Computed values

| crystal | symmetry | method | volume [Å³ per atom] | lab value |
|---|---|---|---|---|
| MgZrTe3 | P21/m | r2SCAN+rVV10 | 29 | - |
| iron(III) titanate | C2 | r2SCAN+U | 11 | Fe2TiO5 (C2/c): volume 10.43 Å³/atom (diffraction) |